| formula | space group | case | method | volume [Å³/atom] | measured |
|---|---|---|---|---|---|
| In$_2$PSb | P3m1 | ordered, space group P3m1, 50% unlike pairs | PET-OMat-S (machine-learned potential) | 31 | - |
| Ni$_8$GeSi$_3$ | Pm | ε_[001] = -3.6%, uniaxial | DFT (PBEsol) | 11 | - |
| SnZnSeTe | P3m1 | - | SevenNet-l3i5 (machine-learned potential) | 32 | - |
| SrTiO$_3$ | P4mm | - | rev-vdW-DF2 | 12 | SrTiO3 (Pm-3m): volume 11.91 Å³/atom (diffraction) |